Simulation summary

PET-OMat-S (machine-learned potential) run on Se1 Te2 Ti3 in R32, with the lattice vectors of Zr3Te2Se finished: bulk modulus K = 45 GPa
r2SCAN meta-GGA run on O3 Y1 in Cmcm finished: E_f = -2.32 eV per atom
DFT (PBEsol) run on MnFeCoNi5 in P4/mmm finished: magnetic moment = 1.29 μ_B/atom
DFT (PBEsol) run on corundum-type Ga2O3, (10-10) in-plane biaxial strain of +2.4% finished: mean atomic volume = 10.0 Å3/atom; vs experiment: unstrained Ga2O3 (C2/m): volume = 10.44 Å³/atom (273 K, diffraction)
DFT (PBEsol) run on rutile WO2 in P4_2/mnm, (100) in-plane biaxial strain of +1%, no out-of-plane cell relaxation finished: DOS within ~0.2 eV of E_F = 0.307 states/eV per atom, strain energy = 4.135 meV atom⁻¹, mean in-plane stress (negative in compression) = 6.379 GPa
GAM run on Ag1 Cu4 Pt2 Ru1 in R-3m (remark: doubtful: it includes the strain energy of another functional's geometry) finished: E_f = 0.09 eV per atom
PET-OMat-S (machine-learned potential) run on Co2 Ga1 Mn4 Si1 in P-4m2, (001) in-plane biaxial strain of +2.4% finished: strain energy = 10.79 meV atom⁻¹, mean in-plane stress (negative in compression) = 5.838 GPa
DFT (PBEsol) run on Al2 Au3 Sr1 in P6/mmm finished: mean atomic volume = 20.0 Å3/atom
SevenNet-0 (machine-learned potential) run on Ba2Cu2PBiO in Cm finished: isotropic shear modulus μ (Hill approximation) = 16.38 GPa, VRH-averaged elastic modulus E = 41.75 GPa, VRH Poisson's ratio = 0.275, aggregate compressional wave velocity V_P = 2.937 km/s, transverse wave speed c_T in a polycrystalline solid = 1.637 km/s, Θ_D (elastic) = 184.3 K
HSE06 hybrid DFT run on MgCd3Se4 in C2/m, +3% uniaxial strain along [100] finished: unit-cell edge length a = 13.62 Å, unit-cell edge length b = 3.952 Å, unit-cell edge length c = 6.857 Å, ρ = 6.202 g cm⁻³, average nearest-neighbour interatomic distance = 2.797 Å, distance from cadmium to the closest atom in its first coordination shell = 2.818 Å
r2SCAN+rVV10 run on Ca2 I6 Mn1 in P-31m finished: isotropic shear modulus μ (Hill approximation) = 8.19 GPa, VRH-averaged elastic modulus E = 20.48 GPa, second-order elastic constant C11 = 36.98 GPa, second-order elastic constant C12 = 9.80 GPa, second-order elastic constant C13 = 5.20 GPa, second-order elastic constant C33 = 17.91 GPa
r2SCAN meta-GGA run on C1 Sn1 Y2 in P6_3/mmc finished: bulk modulus K = 84 GPa
r2SCAN meta-GGA run on Al1 Cu1 Zr1 in P-62m finished: bulk modulus K = 133 GPa
GLLB-SC run on Al1 O4 W1 in C2/m (remark: doubtful) finished: hole effective mass (harmonic mean over directions) = 7.509 m₀
HSE06 hybrid DFT run on Cd1 Hg2 Te4 Zn1 in I-4, (001) in-plane biaxial strain of -1.6% finished: mean atomic volume = 33.2 Å3/atom
DFT-LDA run on LuOs2Ge2 in I4/mmm finished: lowest optical phonon frequency at Γ (imaginary shown as negative) = 76.03 1/cm
DFT (PBEsol) run on Al2 Co1 Ni1 in Amm2 finished: DOS within ~0.2 eV of E_F = 0.452 states/eV per atom, mean magnitude of the group velocity on the Fermi surface = 4.329 10⁵ m/s
DFT (PBEsol) run on C1 Hf6 N5 in C2/m, -1.6% uniaxial deformation along [010] finished: distance from Hf to its farthest first-shell neighbor = 2.287 Å, average strain perpendicular to the loading direction = 0.433 %
r2SCAN meta-GGA run on PuNi3-type YNi3 finished: E_f = -0.36 eV per atom
HSE06 hybrid DFT run on Cu2 Fe1 Pt1 in I-4m2 (remark: doubtful: it includes the strain energy of another functional's geometry) finished: E_f = -0.20 eV per atom
DFT (PBEsol) run on Li2TaO3 in C2/m, Immm order finished: DOS within ~0.4 eV of E_F = 0.190 states/eV per atom, configurational energy (C2/m ordering taken as zero) = -19.32 meV atom⁻¹
SevenNet-l3i5 (machine-learned potential) run on C6H8Cl2N2Ni in P2/c (remark: doubtful: it includes the strain energy of another functional's geometry) finished: E_f = -0.22 eV per atom
MS2 run on Ag7 Ni2 Sb1 Sn2 in P-3m1, at 12 gigapascals finished: DOS within ~0.4 eV of E_F = 0.316 states/eV per atom
PET-OMat-S (machine-learned potential) run on C4 Ta1 Ti2 W1 in C2/m finished: E_f = -0.64 eV per atom
WC run on O3 Ru1 Sr1 in P6_3mc, at 15 gigapascals finished: DOS within ~0.2 eV of E_F = 0.672 states/eV per atom
HSE06 hybrid DFT run on Ge2SnS2Te in P-3m1 (remark: doubtful: it includes the strain energy of another functional's geometry) finished: E_f = -0.13 eV per atom
DFT (PBEsol) run on Co5 Fe7 Mn1 Ni1 in P4mm (remark: doubtful) finished: magnetic moment = 2.06 μ_B/atom
HSE06 hybrid DFT run on Fe7 Ni1 in Pmmm, (001) in-plane biaxial strain of -2.25% finished: mean atomic volume = 12.0 Å3/atom
r2SCAN meta-GGA run on In3Sb2Te in P63/mmc finished: DOS within ~0.4 eV of E_F = 0.422 states/eV per atom
LDA (VWN) run on Al5 Cu1 Ru4 in P4/mmm, +3% uniaxial deformation along [100] finished: DOS within ~0.2 eV of E_F = 0.594 states/eV per atom
PET-MAD-S 1.6 (machine-learned potential) run on As4 Ca1 Ga2 Sr2 in C2/m finished: bulk modulus K = 45 GPa
HSE06 hybrid DFT run on AgAl2Se4 in P-42m, on the lattice of AgAl2Te4 finished: bulk modulus K = 11 GPa